Q: What does DFT-PBEsol give for ordered ZnTe0.75Se0.25 in P-43m, #215?
A: The theoretical E_gap is 1.02 eV.

Task: estimate the DFT-r2SCAN result for monoclinic gallia.
Answer: atomic volume 10.6 Å3/atom
Experiment gives it a volume of 10.44 Å³/atom (273 K, diffraction).

Task: estimate the DFT-PBEsol result for D022 tantalum trialuminide (-2.4% equibiaxial strain in (110)).
Answer: cell length a 3.799 angstrom, cell parameter along the c axis 8.297 angstrom, crystal density 7.267 g cm⁻³, average nearest-neighbor distance 2.643 angstrom, d_min(Ta–first shell) 2.643 angstrom and longest Ta–X distance (X = first-shell neighbor) 2.813 angstrom
Experimentally, unstrained TaAl3 (I4/mmm) has a = 3.841, c = 8.54 Å (293 K, diffraction) and a density of 7.02 g/cm³ (298 K).

Task: estimate the PBE0@PBE result for wurtzite ZnO in P63mc.
Answer: theoretical E_gap 3.32 eV
Experiment gives it a band gap of 3.3 eV (hexagonal).